monoclinic WMo2NbTe8 (#6) was studied in rev-vdW-DF2, where its volume per atom equals 26.4 Å3/atom.

Within PET-OMAD-S+D3(BJ) (machine-learned potential), In4Ga4SSe7 (P3m1) (at 2 GPa) is found to have a volume per atom of 23.5 Å3/atom.

Within DFT-LDA, AuInSn (Cm) is found to have a volume per atom of 22.7 Å3/atom.

Within SevenNet-l3i5+D3(BJ) (machine-learned potential), rhombohedral NaLiTaNbO6 (#146) is found to have a formation energy from the elements of -2.59 eV/atom.

trigonal Ag7In3 (#156) (-2.25% biaxial strain in the (0001) plane) was studied in PBE+D3(BJ), where its cell length a equals 2.924 Å, its c equals 25.13 Å, its ρ equals 9.816 g/cm^3, its nearest-neighbor distance averaged over all atoms equals 2.902 Å, its d_min(In–first shell) equals 2.924 Å and its maximum first-shell In–neighbour separation r_max equals 3.079 Å.

InVTe4 (P-6m2) was studied in vdW-DF-cx, where its density of states within about 0.2 eV of the Fermi energy equals 0.782 states/eV per atom, its spin polarization ratio near the Fermi energy equals 6.03 % and its highest spin moment of any atom equals 1.346 μB.

An atomically thin sheet of VSnS2Se2 was studied in AM05, where its density of states within about 0.2 eV of the Fermi energy equals 0.501 states/eV per atom, its spin polarization ratio near the Fermi energy equals 54.44 % and its highest spin moment of any atom equals 0.925 μB.

trigonal In4Ga2PAs5 (#156) was studied in DFT (PBEsol), where its cell length a equals 4.181 Å, its c equals 20.54 Å, its ρ equals 5.362 g/cm^3, its nearest-neighbor distance averaged over all atoms equals 2.526 Å, its d_min(Ga–first shell) equals 2.360 Å and its maximum first-shell Ga–neighbour separation r_max equals 2.528 Å.

monoclinic calcium metavanadate (#12) (+1% uniaxial strain along [001], other dimensions held) was studied in DFT (PBE), where its calculated electronic band gap equals 2.79 eV.

Within PBE+D3(BJ), orthorhombic SiS2 (Ibam) (+1.6% biaxial strain in the (001) plane) is found to have a static dielectric constant ε0 of 5.3.

Be2Zn3S3Se2 (R3m) (-2.25% biaxial strain in the (0001) plane, other dimensions held) was studied in DFT (PBEsol), where its E(ε) − E(0) equals 11.67 meV/atom and its average in-plane stress (tensile positive) equals -4.538 GPa.

rhombohedral Sc2GaAlO6 (#146) was studied in DFT (PBE), where its directionally averaged hole effective mass (harmonic mean) equals 1.610 m₀.

Within DFT (r2SCAN), orthorhombic WMoO6 (#51) is found to have a volume per atom of 13.6 Å3/atom.

Within PBEsol+D3(BJ), orthorhombic Ga3AlP2As2 (#38) (-1.2% uniaxial strain along [010]) (remark: doubtful: it includes the strain energy of another functional's geometry) is found to have an E(ε) − E(0) of -2.020 meV/atom.

Within DFT (PBEsol), orthorhombic Hf2SnSiO8 (#44) is found to have a conduction-band effective mass of 0.38 m₀.

Within PET-OMat-S (machine-learned potential), trigonal TiMoN2 (#156) is found to have an incompressibility of 296 GPa.

In experiments on TiB2 (P6/mmm), the volume is 8.59 Å³/atom (diffraction). AlB2-type titanium diboride was studied in rev-vdW-DF2, where its volume per atom equals 8.5 Å3/atom.

InAlO3 (R32) (+0.5% biaxial strain in the (0001) plane) was studied in DFT (PBEsol), where its calculated Eg (direct) equals 2.733 eV.

LiTaO3 (R-3c) (+4.5% biaxial strain in the (0001) plane) was studied in DFT (r2SCAN), where its lattice strain perpendicular to the (0001) planes equals -2.938 %.

TiHfRu2N2 (P4mm) was studied in DFT (PBEsol), where its calculated electronic band gap equals 0.00 eV.

Within MACE-MPA-0 (machine-learned potential), trigonal Nb6WC2N5 (#156) (+0.5% biaxial strain in the (0001) plane) is found to have a volume per atom of 11.0 Å3/atom.

monoclinic Ni2Cu3 (#12) was studied in DFT (PBEsol), where its volume per atom equals 10.9 Å3/atom.

Within SevenNet-l3i5+D3(BJ) (machine-learned potential), monoclinic TiPtS2Se2 (#6) is found to have a volume per atom of 19.3 Å3/atom.

Within DFT (r2SCAN), monoclinic CrMnP2S6 (#5) is found to have a magnetic moment of 0.74 μB/atom.